We ran revPBE+D3 on wolframite-type indium orthoniobate and found that its energy of formation is -2.15 eV per atom.
We ran PBE0 on GdCd₄O(BO₃)₃ [Cm, #8] and found that its energy of formation is -2.10 eV per atom.
When fluorite-type AuGa₂ is calculated with vdW-DF2, the energy of formation is -0.23 eV per atom.
We ran revTPSS on beta-cadmium tellurite and found that its energy of formation is -1.12 eV per atom. Experiment gives CdTeO3 (amorphous) a formation enthalpy of -618 kJ/mol.
When Co₂TiGa [Fm3̄m, #225] is calculated with r²SCAN+D3, the energy of formation is -0.54 eV per atom. In experiments on it, the formation enthalpy is -217 kJ/mol (give or take 0.027, at 298 K, by direct synthesis calorimetry).
We ran RPBE on chalcopyrite CdGeAs2 [I-42d] and found that its energy of formation is -0.08 eV per atom. In experiments on CdGeAs2 (I-42d), the formation enthalpy is -64.8 kJ/mol.
When orthorhombic La-4310 [Cmce, #64] is calculated with r²SCAN0, the energy of formation is -2.87 eV per atom.
We ran DFT-PBE on α-dibismuth tritelluride and found that its energy of formation is -0.24 eV per atom. Experimentally, it has a formation enthalpy of -79.1 kJ/mol (at 298 K, by electromotive force measurements).
When antifluorite dipotassium sulfide (at the r2SCAN+rVV10 geometry) is calculated with RPA, the energy of formation is -1.27 eV per atom. Measurements on it find a formation enthalpy of -380.7 kJ/mol (298 K).
When Ba2NiWO6 [Fm-3m] is calculated with HSE06+D3, the energy of formation is -2.60 eV per atom.
When CaC2-type barium dicarbide is calculated with BEEF-vdW, the energy of formation is -0.09 eV per atom. As measured, it has a formation enthalpy of -74.9 kJ/mol (298.15 K).
When Na₂Ti₂Sb₂O [I4/mmm, #139] is calculated with BLYP, the energy of formation is -1.13 eV per atom.
When AlB2-type hafnium diboride [P6/mmm, #191] is calculated with DFT (r2SCAN), the energy of formation is -1.08 eV per atom. Experiment gives it a formation enthalpy of -336.6 kJ/mol (hexagonal, 298 K).
We ran BLYP on pyrite-type SiP2 [Pa-3] and found that its energy of formation is 0.05 eV per atom.
We ran BEEF-vdW, with its ensemble's spread on AlB2-type chromium diboride and found that its energy of formation is -0.36 eV per atom. Measurements on CrB2 (P6/mmm) find a formation enthalpy of -31 kcal/mol (C32, hexagonal).
We ran DFT (LDA) on calcium diiodide [P3̄m1, #164] and found that its energy of formation is -1.65 eV per atom. Experimentally, it has a formation enthalpy of -533.5 kJ/mol (single crystal, 298 K).
When alpha-quartz-type GaAsO4 [P3121] is calculated with DFT (r2SCAN), the energy of formation is -1.63 eV per atom. When GaAsO4 (P3121) is measured, the formation enthalpy is -240.6 kcal/mol, or -1.739 eV/atom (298 K).
When strontianite (SrCO3) [Pnma] is calculated with DFT (r2SCAN), the energy of formation is -2.46 eV per atom. In the lab, it shows a formation enthalpy of -1218 kJ/mol, or -2.525 eV/atom (strontianite, 298 K).
We ran BLYP on scandium orthoaluminate perovskite [Pnma, #62] and found that its energy of formation is -3.39 eV per atom.
When rubidium iron molybdate [P3̄m1, #164] is calculated with B3LYP, the energy of formation is -2.17 eV per atom.
We ran RPBE on HfAu₃ [Pmmn, #59] and found that its energy of formation is -0.46 eV per atom.
When YbTe [Fm-3m] is calculated with AM05, the energy of formation is -1.51 eV per atom.
When aluminium antimonide [F4̄3m, #216] is calculated with revPBE+D3, the energy of formation is -0.02 eV per atom. When it is measured, the formation enthalpy is -12.034 kcal/mol (298 K).
When Mg3Cd [P63/mmc] is calculated with MS2, the energy of formation is -0.08 eV per atom. In experiments on it, the formation enthalpy is -22 kJ/mol for Mg3Cd (D019).